Computed values

| compound | symmetry | system | functional | result | lab value |
|---|---|---|---|---|---|
| post-perovskite aluminium oxide | - | - | HSE06 | lattice constant a 2.645 Å; lattice constant b 8.837 Å; lattice constant c 6.959 Å; density 4.163 g/cm³; mean distance to the nearest neighbour 1.859 Å; shortest distance from Al to its first shell of neighbours 1.857 Å | Al2O3 (phase not stated): density 3.99 g/cm³ (298 K) |
| cubic Cu3La3Sb4 | I-43d, no. 220 | - | r²SCAN | lattice constant a 9.887 Å; density 7.521 g/cm³; mean distance to the nearest neighbour 2.827 Å; shortest distance from Cu to its first shell of neighbours 2.741 Å; longest distance from Cu to its first shell of neighbours 3.027 Å | a = 9.83 Å |
| monoclinic ordered LaTa0.5Nb0.5O4 | C2, no. 5 | - | PBEsol | lattice constant a 7.199 Å; lattice constant b 11.38 Å; lattice constant c 5.130 Å; density 6.969 g/cm³; mean distance to the nearest neighbour 1.976 Å; β of the conventional cell 129.6 ° | - |
| trigonal GaTlSTe | P3m1, no. 156 | +3% biaxial strain in the (0001) plane | r2SCAN+D3(BJ) | lattice constant a 4.120 Å; lattice constant c 16.27 Å; density 6.025 g/cm³; mean distance to the nearest neighbour 2.628 Å; shortest distance from Tl to its first shell of neighbours 2.612 Å; longest distance from Tl to its first shell of neighbours 2.853 Å | - |